Simulation summary

compound & symmetry & system & theory & remark & result & experimental value \\
\hline
MgCdZn$_2$O$_4$ (11$\bar{2}$0) surface & P3m1 & 8.4 Å thick & PBE & - & ionization potential 5.8 eV & - \\
CaNi$_4$PbSi$_2$ & P$\bar{6}$m2 & $\mathrm{V_{Pb}}^{0}$, calculated in a cell of 32 atoms & PBEsol & - & average displacement of first-nearest-neighbor atoms away from the defect site 0.022 angstrom; maximum host-atom displacement Δr$_{max}$ 0.186 angstrom & - \\
InLiRbCsCl6 & F-43m & - & LDA & doubtful: it includes the strain energy of another functional's geometry & ΔH$_f$ -1.9 eV atom⁻¹ & - \\
Ti$_2$Ni$_2$GeSi & P2$_1$/m & - & PBE & - & calculated E$_{gap}$ 0.0 eV & - \\
cubic BaTiO$_3$ & - & - & PBEsol & - & V/N 13 A^3/atom & volume 13.61 Å³/atom (diffraction) \\
ferroelectric LiTaO3 & R3c & - & WC & - & V/N 11 A^3/atom & volume 10.57 Å³/atom (293 K, diffraction) \\
L10 NiPt & P4/mmm & (110) surface, 3.8 Å film & WC & - & magnetization M 0.6 μB per atom & - \\
antifluorite Na$_2$O (111) surface & - & 19.2 Å thick & MACE-MPA-0 (machine-learned potential) & - & surface energy 0.3 J/m² & - \\
PdAsSe (110) surface & P2$_1$3 & 12.9 Å thick & r²SCAN & - & mean nearest-neighbour distance 2.429 angstrom; separation of the film's two opposite outermost atomic planes 12.81 angstrom; smallest interatomic separation 2.341 angstrom & - \\
InGaSb2 & P3m1 & Pb substituting for Ga (site 1 of 3), 16.7% Pb & PBEsol & doubtful & total spin moment m$_s$ of the cell 0.255 Bohr magnetons; largest single-site spin moment (m$_{max}$) 0.040 Bohr magnetons & - \\
ordered Hf$_{0.2}$Zr$_{0.8}$N & I4/m & - & PET-OMat-S (machine-learned potential) & - & V/N 12 A^3/atom & - \\
Ni$_3$Al$_4$ & R$\bar{3}$m & - & PET-OMat-S (machine-learned potential) & - & C$_{44}$ 48.25 GPa; ν (Hill average) 0.330 & - \\